## hafnium telluride Hf5Te4 in I4/m, In atom occupying a Hf lattice site (13-fold site), 1/15 substitution
HSE results
ΔE_sub: 1.82 eV

## Pb2S2SeSn2Te in C2/m
PET-OMat-S (machine-learned potential) results
isotropic shear modulus μ (Hill approximation): 18.58 GPa
Hill-averaged Young's modulus: 46.39 GPa
Γ-point frequency of the computational cell's topmost phonon branch: 210.6 cm-1
ν_VRH: 0.248
longitudinal sound speed in the polycrystalline material: 2.891 km/s
transverse sound velocity vt of the polycrystalline aggregate: 1.673 km/s

## WPt3Ni, (010) film, about 14 Å thick (on the ordered crystal's own axes), with Au for the outermost Pt
HSE results
theoretical Eg: 0.00 eV

## NOTa in I4_1md, (100)-oriented surface, 7.8 Å thin film
HSEsol+SOC results
theoretical smallest valence-to-conduction band gap at the same k-point: 3.096 eV
experiment: bulk NOTa (C2/m): smallest direct gap 2.59 eV (powder, optical)

## CaPdRuGe2 in I-4m2, Pt substituting for Pd, 1 in 5
GGA-PBEsol results
ΔE_sub: -0.23 eV

## V7Ru intermetallic in Im-3m, neutral vanadium antisite on the Ru site, 32 atoms per supercell
GGA-PBEsol results
N(E) within ~0.4 eV of EF: 1.341 states/eV per atom

## iron arsenide FeAs4 in C2/m, (001)-oriented surface, 13.9 Å thin film
optPBE-vdW results
workfunction: 4.97 eV

## marcasite-type OsTe2
GGA-PBEsol results
theoretical Eg: 0.57 eV

## BaNi3 intermetallic in R-3m, (11-20)-oriented surface, 4.1 Å thin film
HISS results
magnetic moment per atom: 0.71 μB per atom

## ordered In0.6Ga0.4P in Imm2
GGA-PBEsol results
electron effective mass: 0.07 m0

## niobium sulfide NbS in P-3m1
SCAN+rVV10 results
N(E) within ~0.4 eV of EF: 0.601 states/eV per atom

## copper germanide Cu8Ge in I4/mmm, (100)-oriented surface, 7.6 Å thin film
vdW-DF3-opt1 results
workfunction: 4.78 eV

## MgPd2 intermetallic in Pnma, (001)-oriented surface, 12.2 Å thin film
GGA-PBEsol results
remark: doubtful
N(E) within ~0.2 eV of EF: 0.553 states/eV per atom

## LaOH in R-3m, (11-20) surface, 4.0 Å film
HSE results
surface energy per unit area: 0.76 J m-2

## In3Ga2AsNSb3 in P1
r²SCAN results
E_f: -0.19 eV per atom

## rubidium technetium fluoride Rb2TcF6 in P-3m1, neutral native Rb interstitial, 27 atoms per supercell, pure elements as reference
PET-OMAD-S (machine-learned potential) results
formation energy E_f: 0.17 eV

## BaScO3 in Pm-3m, In substituting for Sc, 1 in 8
TM results
N(E) within ~0.4 eV of EF: 0.950 states/eV per atom

## magnesium zirconium arsenide MgZr2As2 in P4/mbm, W atom occupying a Zr lattice site, 1/12 substitution
LDA results
remark: doubtful: it includes the strain energy of another functional's geometry
ΔE_sub: 3.08 eV

## aluminum gallium nitride AlGa2N3 in Cmc2_1, (100)-oriented surface, 14.2 Å thin film
r²SCAN results
valence band maximum below the vacuum level: 6.15 eV

## Ta2WSe4Te2 in P3m1, neutral Se vacancy (site 3 of 4), 36-atom cell, from the pure elements
rVV10 results
remark: doubtful: the cell isn't fully relaxed
formation energy E_f: 2.26 eV

## AgAuSn8 intermetallic in C222
r²SCAN results
D_calc: 8.146 g/cm3
average nearest-neighbor distance ⟨dNN⟩: 2.898 Å
lattice parameter a: 6.583 Å
lattice constant b: 11.97 Å
c lattice constant: 6.488 Å
average distance between Au and its 8 nearest neighbours: 2.898 Å

## β-SeO2 in Pmc21, Cr substituting for Se (site 2 of 2), 1 in 8
r2SCAN+rVV10 results
remark: doubtful
ΔE_sub: -2.50 eV

## silver sulfide Ag2S3 in Fdd2, (100)-oriented surface, 12.0 Å thin film
GGA-PBEsol results
theoretical smallest valence-to-conduction band gap at the same k-point: 0.966 eV

## vanadium iridium carbide V2IrC in P6_3/mmc
GGA-PBEsol results
N(E) within ~0.4 eV of EF: 0.600 states/eV per atom

## nickel silicide Ni3Si in Pm-3m
LDA (VWN) results
N(E) within ~0.4 eV of EF: 0.633 states/eV per atom

## calcium tin telluride Ca2SnTe3 in Immm, (010)-oriented surface, 9.5 Å thin film
GGA-PBEsol results
surface energy per unit area: 0.34 J m-2

## cadmium zinc sulfide CdZn5S6 in R3, Cl atom occupying a S lattice site (site 4 of 4), 1/12 substitution
r²SCAN results
remark: doubtful
c lattice constant: 19.06 Å

## La6SnBi intermetallic in P4/mmm, In atom occupying a Sn lattice site, 1/4 substitution
GGA-PBEsol results
ΔE_sub: 0.86 eV

## ordered Hf0.5Zr0.5V2 in F-43m, Mo atom occupying a Hf lattice site, 1/4 substitution
GGA-PBEsol results
lattice parameter a: 7.199 Å
⟨dNN⟩ (dopant site, 16-fold coordination): 2.980 Å
change in average atomic volume: -1.503 %

## lanthanum rhodium cobalt arsenide La2RhCo3As4 in P-4m2
HSE results
N(E) within ~0.4 eV of EF: 0.381 states/eV per atom
electron spin polarization in an energy window around EF: -6.50 %
largest single-site spin moment (m_max): 1.851 Bohr magnetons

## SSb2Y3 in P-3m1, (11-20)-oriented surface, 12.5 Å thin film
r²SCAN results
surface energy per unit area: 1.03 J m-2

## Fe4Pt intermetallic in I4/m
r²SCAN results
cell volume per atom: 12.6 Å3/atom